Simulation summary

B2 RuAl [Pm-3m] was studied in revTPSS, where its energy of formation equals -0.63 eV/atom. In the lab, it shows a formation enthalpy of -120 kJ/mol, or -0.64 eV/atom.
zinc-blende AlAs was studied in revPBE+D3, where its electronic permittivity equals 9.06. In experiments on it, the electronic permittivity is 8.16 (300 K).
Within HSE06, orthorhombic LaScO$_{3}$ is found to have a calculated band gap of 5.87 eV. Measurements on LaScO3 (Pnma) find a band gap of 6.0 eV (onset of optical conductivity).
zinc-blende BeS was studied in rev-vdW-DF2, where its calculated band gap equals 3.11 eV. Measurements on it find a band gap of 5.5 eV.
Cs$_{2}$AgBiCl$_{6}$ double perovskite was studied in LDA, where its lattice constant a equals 10.487 Å. In experiments on Cs2AgBiCl6 (Fm-3m), a = 10.777 Å (double perovskite).
ZrIr [Pm$\bar{3}$m] was studied in LDA, where its net moment equals 0.00 μB/atom.
Within HSEsol, beta-LiGaO$_{2}$ is found to have an isotropic shear modulus of 51.7 GPa, an isotropic Young's modulus of 132 GPa, an isotropic Poisson's ratio of 0.275, an elastic constant C11 of 186 GPa, an elastic constant C12 of 74.7 GPa and an elastic constant C13 of 58.5 GPa.
BaIrO$_{3}$ [Pm$\bar{3}$m] was studied in r2SCAN+D4, where its energy of formation equals -1.74 eV/atom.